First-principles data

cristobalite-type BPO4 (I-4), -1.5% uniaxial strain along [110], other dimensions held | r²SCAN | energy relative to the unstrained structure: 0.908 meV/atom | stress along the uniaxial loading direction (positive for tension): -1.855 GPa
ordered SnS0.75Se1.25 (No. 8), +1% biaxial strain in the (100) plane | LDA | calculated E_g (direct): 0.399 eV
Al5Ga3N3As5 (No. 8), +0.5% biaxial strain in the (100) plane | PBEsol | mean atomic volume: 19 Å³/atom
SnWO5 (Pm), -1.2% uniaxial strain along [100] | SevenNet-0 (machine-learned potential) | energy relative to the unstrained structure: 1.384 meV/atom | stress along the uniaxial loading direction (positive for tension): -2.639 GPa
ZrHf2SiO8 (No. 65), on the lattice of Hf2ZrTiO8 | HSEsol | calculated band gap E_g: 4.0 eV
LiF (Fm-3m) | HSE06@PBE | calculated E_g (direct): 11.63 eV [measured: band gap = 13.6 eV (direct)]
PbCuAg2 (No. 31) | PET-OMAD-S (machine-learned potential) | mean atomic volume: 18 Å³/atom
HfCdO3 (No. 8) | PBE | mean atomic volume: 13 Å³/atom
Pd6GeSi5 (No. 99) | r²SCAN (remark: doubtful: it includes the strain energy of another functional's geometry) | formation enthalpy: -0.4 eV/atom
Hf6O (No. 163), -1% biaxial strain in the (0001) plane | r²SCAN | out-of-plane strain ε_⊥ for the (0001) orientation: 0.562 %
La2YTi3O9 (P-3m1) | revPBE (remark: doubtful: it includes the strain energy of another functional's geometry) | formation enthalpy: -2.9 eV/atom
Pd3P2S8 (No. 164), +3% uniaxial strain along [1-100] | PBE+D3(BJ) (remark: without LO-TO splitting) | top zone-centre optical mode: 699 cm^-1 [measured: unstrained Pd3P2S8 (P-3m1): highest zone-centre phonon = 720 cm⁻¹ (Raman)]
CrMnP2S6 (C2), +1.5% biaxial strain in the (001) plane, other dimensions held | vdW-DF | calculated band gap E_g: 0.0 eV
Bi2ScBO6 (No. 146) | PBEsol (remark: doubtful: it includes the strain energy of another functional's geometry) | formation enthalpy: -2.1 eV/atom
LiIO3 (No. 173), +3% uniaxial strain along [0001] | GW (G₀W₀@PBE) | calculated E_g (direct): 5.341 eV
CuAl (No. 123) | r²SCAN | mean atomic volume: 13 Å³/atom [measured: CuAl (C2/m): volume = 14.03 Å³/atom (diffraction)]
CuAu-type In0.5Ga0.5As, +3% uniaxial strain along [110] | r²SCAN | frequency of the lowest Γ-point optical mode (negative values denote imaginary frequencies): 64.61 cm^-1
PtS2 (No. 164) | PBE+D3(BJ) | mean atomic volume: 17 Å³/atom [measured: volume = 18.26 Å³/atom (diffraction)]
ZrTe2 (No. 194) | PBE+D3(BJ) | formation enthalpy: -0.8 eV/atom [measured: ZrTe2 (P-3m1): formation enthalpy = -294.1 kJ/mol (powder, 298.15 K, fluorine combustion calorimetry)]
CaSi2 (No. 191), on the lattice of BaSi2 | r²SCAN (remark: doubtful) | mean carrier speed at the Fermi energy: 7.682 10⁵ m/s
NiPd (P-6m2) | PBEsol | ρ_calc: 10.75 g/cm³ | average nearest-neighbor distance ⟨d_NN⟩: 2.590 angstrom | cell parameter a: 2.657 angstrom | length of lattice vector c: 4.174 angstrom | average Ni-site bond length (12 nearest neighbors): 2.623 angstrom
NbSn3Se8 (P-6m2), on the lattice of NbMo3Se8 | PBE+D3(BJ) | average nearest-neighbor distance ⟨d_NN⟩: 2.734 angstrom | average Sn-site bond length (6 nearest neighbors): 2.802 angstrom
WSSe (P-3m1) | PBE+D3(BJ) | formation enthalpy: -0.8 eV/atom
MnFe2Co (C2/m), -3.6% uniaxial strain along [100] | PBE | electronic DOS in a window of about ±0.2 eV centered on the Fermi energy: 0.995 states/eV per atom | electron spin polarization in an energy window around E_F: 29.58 % | largest atomic spin magnetic moment: 2.360 μB | stress along the uniaxial loading direction (positive for tension): -10.23 GPa
Mg2SnGeO6 (R3) | rigid-ion Morse (force field) (remark: without LO-TO splitting) | top zone-centre optical mode: 847 cm^-1
ordered Sn0.5Si0.125Ge0.375 (No. 156), +3% biaxial strain in the (0001) plane, other dimensions held | PET-MAD-S 1.6 (machine-learned potential) | energy relative to the unstrained structure: 18.40 meV/atom | mean in-plane stress (negative in compression): 3.251 GPa
Pd2Pt2GeSi3 (No. 6), -3.6% uniaxial strain along [100] | r²SCAN | mean atomic volume: 15 Å³/atom
BAs (No. 194) | r2SCAN+rVV10 (remark: doubtful: so small a gap may close between the k-points) | calculated band gap E_g: 0.1 eV [measured: BAs (cubic (zinc blende), F-43m): band gap = 1.82 eV (single crystal, 300 K, UV-visible absorption)]
TiVSi2 (Pmmm), +3.6% shear strain between [100] and [010] | SCAN | electronic DOS in a window of about ±0.2 eV centered on the Fermi energy: 0.636 states/eV per atom | mean carrier speed at the Fermi energy: 4.118 10⁵ m/s
GaN, +1% biaxial strain in the (0001) plane | GFN1-xTB (tight binding) | energy relative to the unstrained structure: 1.741 meV/atom | mean in-plane stress (negative in compression): 2.106 GPa
MoTe4Br (P-1), at 1 GPa | PBE+D3(BJ) | mean atomic volume: 28 Å³/atom
NiMn (No. 38), +1% uniaxial strain along [010] | r²SCAN | magnetic moment: 0.0 μB/atom